Calculated properties

ScInAg2O4 [P-3m1, no. 164]; GGA-PBEsol; softest optical mode frequency at q = 0 (negative if unstable): 32.99 cm-1; ε_∞ (isotropic average): 5.879
GePb3C3Sn [Pm], -1% biaxial strain in the (100) plane; MACE-MPA-0 (machine-learned potential); average volume per atom: 20.9 Å³ per atom
GaPdLiH6 [P-31c, no. 163]; GGA-PBEsol; density of states N(E) averaged over approximately E_F ± 0.4 eV: 0.129 states/eV per atom
cubic BTO [Pm-3m, no. 221]; HSE06; calculated direct band gap: 3.157 eV [expt.: band gap = 3.41 eV (thermal gap from high-temperature equilibrium conductivity (above 600 C), conductivity minimum vs PO2)]
ordered Sn0.25Ge0.5Si0.25O2 [Immm, no. 71], +3% uniaxial strain along [001]; rigid-ion Morse (force field); total energy per atom referenced to zero strain: 9.403 meV/atom; uniaxial stress σ (positive in tension): 9.905 GPa
AlGa2P2Sb [Imm2, no. 44]; GGA-PBE; m_h* (harmonic average over directions): 0.161 m₀
rutile GeO2 [P42/mnm], at 10 GPa; GGA-PBEsol; static dielectric constant κ: 12.6 [expt.: GeO2 (P42/mnm) at ambient pressure: static permittivity = 14.5 (single crystal, in the basal plane, infrared reflectance)]
V2MnCoO7 [C2, no. 5]; SevenNet-l3i5 (machine-learned potential); average volume per atom: 12.8 Å³ per atom
Zr2HfN3 [P-3m1, no. 164], -2.4% uniaxial strain along [11-20]; r²SCAN; average volume per atom: 11.8 Å³ per atom
ordered Zr0.5Ti0.5Cl4 [P2, no. 3]; r²SCAN; calculated band gap: 2.82 eV
Mn2InGaO5 [P63/mmc]; PBE+U; cell parameter a: 3.430 Å; c: 23.04 Å
Mg2LaKO4 [P4/mmm, no. 123], +3% biaxial strain in the (001) plane, other dimensions held; GGA-PBEsol (remark: doubtful); m_h* (harmonic average over directions): 1.579 m₀
SrCeO3 (strontium cerate) [P3m1, no. 156], -3% biaxial strain in the (0001) plane; PBE+U; average volume per atom: 15.3 Å³ per atom
Sn2LaKO6 [P4/mmm, no. 123]; GGA-PBEsol; average volume per atom: 13.4 Å³ per atom
In4As3N [P-43m, no. 215], on the lattice of In4P3N; GGA-PBE; nearest-neighbor distance averaged over all atoms: 2.351 Å; mean bond length between the As site and its 4 nearest neighbours: 2.577 Å
Ti6WTaC8 [P2/m, no. 10], -2.25% uniaxial strain along [010]; GGA-PBEsol; average volume per atom: 10.0 Å³ per atom
Al2Ru [I4/mmm, no. 139], at 10 GPa; GGA-PBEsol; cell parameter a: 3.076 Å; c: 8.285 Å; density ρ: 6.569 g/cc; nearest-neighbor distance averaged over all atoms: 2.548 Å; minimum first-shell coordination distance d_min of Al: 2.548 Å; longest Al–neighbour distance in the first coordination sphere: 3.076 Å [expt.: Al2Ru (Fddd) at ambient pressure: density = 6.206 g/cm³ (X-ray)]
HfZrTiN3 [P3m1]; WC; density of states N(E) averaged over approximately E_F ± 0.2 eV: 0.351 states/eV per atom
TiHf2S6, 2D slab, +0.75% biaxial strain in its plane; GGA-PBEsol; total energy per atom referenced to zero strain: 0.973 meV/atom; mean in-plane 2D stress (positive = tensile): 0.722 N/m
InScYN3 [Imm2, no. 44]; LDA; bulk modulus K: 194 GPa
Ag2Ni3Sn2 [Cm]; MACE-MPA-0 (machine-learned potential); bulk modulus K: 83 GPa
YBiCr2O6 [R3], on the lattice of BiSbCr2O6; GGA-PBE; maximum site-projected spin moment: 2.470 μ_B
SnTiS3Se [P3m1, no. 156]; PET-OMat-S (machine-learned potential) (remark: doubtful: it includes the strain energy of another functional's geometry); formation enthalpy: -0.54 eV/atom
SrTiO3 (STO) [R3m, no. 160]; GGA-PBEsol; softest optical mode frequency at q = 0 (negative if unstable): 77.18 cm-1